alpha-As2Te3 (C2/m) was studied in PET-MAD-S 1.6 (machine-learned potential), where its heat of formation equals 0.0 eV per atom. In the lab, it shows a formation enthalpy of -9 kcal/mol (298 K).
Within PBE+D3(BJ), a freestanding sheet of GaSe (P-6m2) (1 ML) is found to have a heat of formation of -0.5 eV per atom.
Within DFT-PBE, hexagonal GeO2 (remark: doubtful: it includes the strain energy of another functional's geometry) is found to have a heat of formation of -1.6 eV per atom. Experimentally, it has a formation enthalpy of -550 kJ/mol (298 K, thermochemical tables).
Within DFT (LDA), TiSn3S4Te2Se2 (Cm) is found to have a heat of formation of -0.5 eV per atom.